Within r²SCAN, Sr$_{3}$Nb$_{2}$CS$_{4}$ (Cmcm) is found to have a mean atomic volume of 23.3 Å^3/atom.

Within r²SCAN+rVV10, HfGeAs$_{2}$ (R-3m) is found to have a mean atomic volume of 20.4 Å^3/atom.

MnPo$_{2}$ (R-3m) was studied in r²SCAN+rVV10, where its mean atomic volume equals 29.4 Å^3/atom.

Within r²SCAN, La$_{2}$MnIrN$_{4}$ (P3$_{1}$21) is found to have a mean atomic volume of 14.4 Å^3/atom.

Within r²SCAN+rVV10, PtIn$_{2}$Se$_{5}$ (I4$_{1}$) is found to have a mean atomic volume of 25.6 Å^3/atom.

Ru$_{2}$Pd$_{3}$Sb$_{5}$ (C2/m) was studied in r²SCAN+rVV10, where its mean atomic volume equals 19.5 Å^3/atom.

Within r²SCAN+U, C1 Fe1 O4 Tl1 (Pbcm) is found to have a mean atomic volume of 15.4 Å^3/atom.

Within r²SCAN, B2 Mo2 Tc1 (Cmmm) is found to have a mean atomic volume of 11.1 Å^3/atom.

Within r²SCAN+rVV10, AlGeBi (I4/mmm) is found to have a mean atomic volume of 24.5 Å^3/atom.

In2NbO5 (Pc) was studied in r²SCAN, where its mean atomic volume equals 13.7 Å^3/atom.

W$_{3}$Mn$_{2}$B$_{4}$ (Imm2) was studied in r²SCAN, where its mean atomic volume equals 10.3 Å^3/atom.

Zn$_{3}$TeS$_{2}$ (P3$_{1}$) was studied in r²SCAN+rVV10, where its mean atomic volume equals 22.0 Å^3/atom.

SrAl$_{3}$B (P4mm) was studied in r²SCAN, where its mean atomic volume equals 19.5 Å^3/atom.

VSe$_{2}$O$_{6}$ (P4cc) was studied in r²SCAN+U+rVV10, where its mean atomic volume equals 13.4 Å^3/atom.

Experiment gives ScIr2 (Fd-3m) a volume of 16.53 Å³/atom (diffraction). Within r²SCAN, ScIr$_{2}$ (R32) (NSP calculation) is found to have a mean atomic volume of 16.6 Å^3/atom.

Within r²SCAN, Nb$_{2}$FeC (P6$_{3}$/mmc) is found to have a mean atomic volume of 13.9 Å^3/atom.

HfInPo (P2$_{1}$/m) was studied in r²SCAN+rVV10, where its mean atomic volume equals 26.7 Å^3/atom.

Within r²SCAN, SrSc$_{2}$IrO$_{6}$ (Pnma) is found to have a mean atomic volume of 12.5 Å^3/atom.

Within PBEsol, MgZrCo4 (F-43m) is found to have a mean atomic volume of 12.8 Å^3/atom.

LaYC$_{2}$ (Pmn2$_{1}$) was studied in PBEsol, where its mean atomic volume equals 20.1 Å^3/atom.

Ru$_{3}$O$_{4}$ (P2/m) was studied in r²SCAN, where its mean atomic volume equals 11.1 Å^3/atom.

Within r²SCAN+rVV10, ZrTaV$_{2}$Se$_{6}$ (C2/m) is found to have a mean atomic volume of 19.4 Å^3/atom.

ScSbS3 (Pnma) was studied in r²SCAN+rVV10, where its mean atomic volume equals 23.0 Å^3/atom.

Lu$_{3}$RhO$_{6}$ (P2$_{1}$/c) was studied in r²SCAN+rVV10, where its mean atomic volume equals 12.0 Å^3/atom.